Calculated properties

Y$_4$Co$_4$Si$_3$Ge in I4mm was studied in PET-OMat-S (machine-learned potential), where its volume equals 17.6 Å³ per atom.
AgCNS in C2/c (at 8 GPa) was studied in PBEsol, where its volume equals 14.1 Å³ per atom. Experimentally, AgCNS (C2/c) at ambient pressure has a volume of 17.71 Å³/atom (diffraction).
Within optB86b-vdW+U, CsCd$_2$GaSe$_4$ in I-42m is found to have a volume of 29.3 Å³ per atom.
Within PBEsol, MgCu4Sn in F-43m (-1% biaxial strain in the (001) plane) is found to have a volume of 13.9 Å³ per atom.
CdGaAlSTe$_2$Se in P1 was studied in r2SCAN+D3(BJ) (remark: doubtful: it includes the strain energy of another functional's geometry), where its CdGaAlSSe$_3$–CdGaAlSTe$_3$ mixing energy (P1 endmembers as reference) equals 5.032 meV/atom.
Within HSE06, TiCoGe in P6$_3$/mmc (remark: doubtful: a missing or small moment may come from starting with too little spin, or none; without LO-TO splitting) is found to have a maximum zone-center phonon frequency (no LO-TO splitting) of 384 cm-1.
Within PBEsol, Rb$_2$TlI$_3$ in Immm (+1.5% biaxial strain in the (001) plane) is found to have a computed band gap E$_g$ of 3.23 eV.
cotunnite-type calcium fluoride was studied in r2SCAN, where its E$_{form}$ equals -4.21 eV atom⁻¹. When CaF2 (fluorite, Fm-3m) is measured, the formation enthalpy is -1219.6 kJ/mol (298 K).